LDA predicts that the (10-10) surface of alpha-Ti (P63/mmc) (10.1 Å film) has a work function φ of 3.91 eV. Measurements on Ti (P63/mmc) find a work function of 4.33 eV.
PBEsol predicts that the (010) monoclinic CrF₂ surface (P2₁/c, No. 14) (6.9 Å film) has a work function φ of 4.32 eV.
LAK gives the (100) tetragonal Al₃As₂Bi surface (I4̄m2, No. 119) (6.2 Å film) a work function φ of 4.65 eV.
PBE gives the (110) tetragonal TaTiC₂ surface (P4/mmm, No. 123) (6.6 Å film) a work function φ of 3.68 eV.
r2SCAN predicts that the (110) orthorhombic Hf₂Ni₃Si₄ surface (Cmce, No. 64) (4.8 Å film) has a work function φ of 4.43 eV.
PBE gives the (010) orthorhombic Cs₂ZrPAs surface (Immm, No. 71) (10.7 Å film) a work function φ of 2.84 eV.
PBEsol gives the (0001) hexagonal ThCd₃ surface (P6₃/mmc, No. 194) (9.8 Å film) a work function φ of 3.59 eV.
PW91 predicts that the (11-20) surface of FeCoNi (P3m1) (5.0 Å film) has a work function φ of 3.98 eV.
PBE predicts that a (110)-oriented film of IrCuAl₂ (about 8 Å thick, with Ta for the outermost Al) has a work function φ of 4.30 eV.
PBEsol predicts that the (100) surface of NaZnSb (P4/nmm) (11.0 Å film) has a work function φ of 3.58 eV.
PBE predicts that the (001) surface of TaNb2C3 (I4/mmm) (6.7 Å film) has a work function φ of 3.42 eV.
PBE predicts that the (112̄0) hexagonal FeSb surface (P6₃/mmc, No. 194) (8.0 Å film) has a work function φ of 4.48 eV.